| Compound | Space group | observed | Theory | Result |
|---|---|---|---|---|
| triclinic C15H18N2O | P-1 | - | r²SCAN+rVV10 shifted to the HSE06 gap | refractive index at long wavelengths 1.77; electronic permittivity 3.14; refractive index at 589 nm 1.83; birefringence at long wavelengths 0.364; birefringence at 589 nm 0.431; Abbe number 18 |
| trigonal CdNpI6 | P-31m | - | r²SCAN+rVV10 shifted to the HSE06 gap | refractive index at long wavelengths 2.22; electronic permittivity 4.95; refractive index at 589 nm 2.51; birefringence at long wavelengths 0.032; birefringence at 589 nm 0.048; onset of direct absorption at 1 per μm 2.03 eV |
| orthorhombic Sr3PbS4 | Pmmm | - | r²SCAN+rVV10 shifted to the HSE06 gap | refractive index at long wavelengths 2.40; electronic permittivity 5.77; refractive index at 589 nm 2.60; birefringence at long wavelengths 0.162; birefringence at 589 nm 0.327; Abbe number 7.5 |
| NH4CH2NS2 | Pca21 | - | r²SCAN+rVV10 shifted to the HSE06 gap | refractive index at long wavelengths 1.90; electronic permittivity 3.59; refractive index at 589 nm 1.96; birefringence at long wavelengths 0.179; birefringence at 589 nm 0.210; Abbe number 19 |
| rhombohedral Cs2BaBe2F8 | R-3m | - | r²SCAN shifted to the HSE06 gap | refractive index at long wavelengths 1.48; electronic permittivity 2.19; refractive index at 589 nm 1.49; birefringence at long wavelengths 0.001; birefringence at 589 nm 0.001; Abbe number 99 |
| rhombohedral PuHCl | R-3m | - | r²SCAN+rVV10 shifted to the HSE06 gap | refractive index at long wavelengths 2.72; electronic permittivity 7.40; refractive index at 589 nm 2.34; birefringence at long wavelengths 0.631; birefringence at 589 nm 0.104; onset of direct absorption at 1 per μm 1.56 eV |
| cubic ordered AlSb0.75As0.25 | P-43m | - | r²SCAN+rVV10 shifted to the HSE06 gap | refractive index at long wavelengths 3.09; electronic permittivity 9.53; refractive index at 589 nm 3.50; onset of direct absorption at 1 per μm 1.74 eV; theoretical onset above band gap 0.31 eV; onset of direct absorption at 10 per μm 2.80 eV |
| monoclinic K2NaFeH6 | C2/c | - | r²SCAN shifted to the HSE06 gap | refractive index at long wavelengths 1.74; electronic permittivity 3.02; refractive index at 589 nm 1.78; Abbe number 26; onset of direct absorption at 1 per μm 3.29 eV; theoretical onset above band gap 0.11 eV |
| monoclinic MnGaPaO5 | C2/c | - | r²SCAN+U shifted to the HSE06 gap | refractive index at long wavelengths 2.16; electronic permittivity 4.68; refractive index at 589 nm 2.24; birefringence at long wavelengths 0.105; birefringence at 589 nm 0.107; Abbe number 21 |
| Rb3K4AgCl8 | C2/m | - | r²SCAN+rVV10 shifted to the HSE06 gap | refractive index at long wavelengths 1.59; electronic permittivity 2.52; refractive index at 589 nm 1.60; birefringence at long wavelengths 0.009; birefringence at 589 nm 0.010; Abbe number 47 |
| cubic K2CoF6 | Fm-3m | - | r²SCAN+U shifted to the HSE06 gap | refractive index at long wavelengths 1.59; electronic permittivity 2.51; refractive index at 589 nm 1.62; Abbe number 25; onset of direct absorption at 1 per μm 3.96 eV; theoretical onset above band gap 0.14 eV |
| rhombohedral ordered GeTe0.25Se0.75 | R3m | - | r²SCAN shifted to the HSE06 gap + SOC | refractive index at long wavelengths 5.33; electronic permittivity 28.5; refractive index at 589 nm 5.26; birefringence at long wavelengths 0.275; birefringence at 589 nm 0.286; onset of direct absorption at 1 per μm 0.43 eV |
| Cs2PbPdF6 | Fm-3m | - | r²SCAN shifted to the HSE06 gap | refractive index at long wavelengths 1.75; electronic permittivity 3.06; refractive index at 589 nm 1.82; Abbe number 12; onset of direct absorption at 1 per μm 3.27 eV; theoretical onset above band gap 0.03 eV |
| K3SbS4 | Cmc21 | - | r²SCAN+rVV10 shifted to the HSE06 gap | refractive index at long wavelengths 2.01; electronic permittivity 4.04; refractive index at 589 nm 2.10; birefringence at long wavelengths 0.003; birefringence at 589 nm 0.005; Abbe number 15 |
| orthorhombic C2H8B2F6LiNO | Cmcm | - | r²SCAN+rVV10 shifted to the HSE06 gap | refractive index at long wavelengths 1.41; electronic permittivity 2.00; refractive index at 589 nm 1.42; birefringence at long wavelengths 0.007; birefringence at 589 nm 0.008; Abbe number 110 |
| triclinic C30H26F8N4O2 | P-1 | - | r²SCAN+rVV10 shifted to the HSE06 gap | refractive index at long wavelengths 1.77; electronic permittivity 3.14; refractive index at 589 nm 1.83; birefringence at long wavelengths 0.396; birefringence at 589 nm 0.471; Abbe number 17 |
| hexagonal Rb2NaBi | P63/mmc | - | r²SCAN+rVV10 shifted to the HSE06 gap | refractive index at long wavelengths 2.83; electronic permittivity 8.01; refractive index at 589 nm 3.10; birefringence at long wavelengths 0.197; birefringence at 589 nm 0.140; onset of direct absorption at 1 per μm 0.61 eV |
| monoclinic BaLaAlSe4 | P21/m | - | r²SCAN+rVV10 shifted to the HSE06 gap | refractive index at long wavelengths 2.43; electronic permittivity 5.90; refractive index at 589 nm 2.58; birefringence at long wavelengths 0.049; birefringence at 589 nm 0.046; onset of direct absorption at 1 per μm 3.07 eV |
| orthorhombic CsPuNbO6 | Imma | - | r²SCAN shifted to the HSE06 gap | refractive index at long wavelengths 2.20; electronic permittivity 4.85; refractive index at 589 nm 2.38; birefringence at long wavelengths 0.039; birefringence at 589 nm 0.169; onset of direct absorption at 1 per μm 2.28 eV |
| triclinic C14H13CuN3OS | P-1 | - | r²SCAN+rVV10 shifted to the HSE06 gap | refractive index at long wavelengths 1.88; electronic permittivity 3.53; refractive index at 589 nm 1.95; birefringence at long wavelengths 0.469; birefringence at 589 nm 0.536; Abbe number 16 |
| monoclinic C16H16N2O5S | P21 | - | r²SCAN+rVV10 shifted to the HSE06 gap | refractive index at long wavelengths 1.75; electronic permittivity 3.08; refractive index at 589 nm 1.80; birefringence at long wavelengths 0.142; birefringence at 589 nm 0.166; Abbe number 23 |
| triclinic MnNpO4(OH)2 | P-1 | - | r²SCAN shifted to the HSE06 gap | refractive index at long wavelengths 2.32; electronic permittivity 5.40; refractive index at 589 nm 2.58; birefringence at long wavelengths 0.593; birefringence at 589 nm 0.936; onset of direct absorption at 1 per μm 2.22 eV |
| C20H28Cu3N4O16 | P-1 | - | r²SCAN+rVV10 shifted to the HSE06 gap | refractive index at long wavelengths 1.63; electronic permittivity 2.65; refractive index at 589 nm 1.65; birefringence at long wavelengths 0.163; birefringence at 589 nm 0.177; Abbe number 38 |
| orthorhombic strontium orthosilicate (Sr2SiO4) | Fddd | Sr2SiO4 (P21/c): refractive index 1.756 (at 589 nm, greatest principal value, immersion) | r²SCAN shifted to the HSE06 gap | refractive index at long wavelengths 1.68; electronic permittivity 2.83; refractive index at 589 nm 1.70; birefringence at long wavelengths 0.007; birefringence at 589 nm 0.008; Abbe number 59 |
| monoclinic C13H11NOS | P21 | - | r²SCAN+rVV10 shifted to the HSE06 gap | refractive index at long wavelengths 1.83; electronic permittivity 3.34; refractive index at 589 nm 1.88; birefringence at long wavelengths 0.151; birefringence at 589 nm 0.172; Abbe number 23 |
| tetragonal La3GdCu2O8 | P4mm | - | r²SCAN shifted to the HSE06 gap | refractive index at long wavelengths 2.27; electronic permittivity 5.14; refractive index at 589 nm 2.45; birefringence at long wavelengths 0.416; birefringence at 589 nm 0.627; onset of direct absorption at 1 per μm 3.03 eV |
| Cs2PS5 | P-1 | - | r²SCAN+rVV10 shifted to the HSE06 gap | refractive index at long wavelengths 2.03; electronic permittivity 4.11; refractive index at 589 nm 2.11; birefringence at long wavelengths 0.211; birefringence at 589 nm 0.251; Abbe number 17 |
| triclinic C49H26 | P1 | - | r²SCAN+rVV10 shifted to the HSE06 gap | refractive index at long wavelengths 2.11; electronic permittivity 4.45; refractive index at 589 nm 2.46; birefringence at long wavelengths 0.885; birefringence at 589 nm 1.415; onset of direct absorption at 1 per μm 2.10 eV |
| C10H6CoN6NaO8 | P-1 | - | r²SCAN+rVV10 shifted to the HSE06 gap | refractive index at long wavelengths 1.87; electronic permittivity 3.49; refractive index at 589 nm 1.94; birefringence at long wavelengths 0.350; birefringence at 589 nm 0.364; Abbe number 16 |
| monoclinic SmHoCl3 | C2/m | - | r²SCAN+rVV10 shifted to the HSE06 gap | refractive index at long wavelengths 2.72; electronic permittivity 7.40; refractive index at 589 nm 2.90; birefringence at long wavelengths 0.280; birefringence at 589 nm 1.956; onset of direct absorption at 1 per μm 1.33 eV |
| monoclinic Hg2PdPuO6 | C2/m | - | r²SCAN shifted to the HSE06 gap | refractive index at long wavelengths 2.72; electronic permittivity 7.40; refractive index at 589 nm 3.37; birefringence at long wavelengths 0.365; birefringence at 589 nm 0.560; onset of direct absorption at 1 per μm 2.01 eV |
| monoclinic C10H11N3O2S | Cc | - | r²SCAN+rVV10 shifted to the HSE06 gap | refractive index at long wavelengths 1.77; electronic permittivity 3.14; refractive index at 589 nm 1.82; birefringence at long wavelengths 0.299; birefringence at 589 nm 0.344; Abbe number 22 |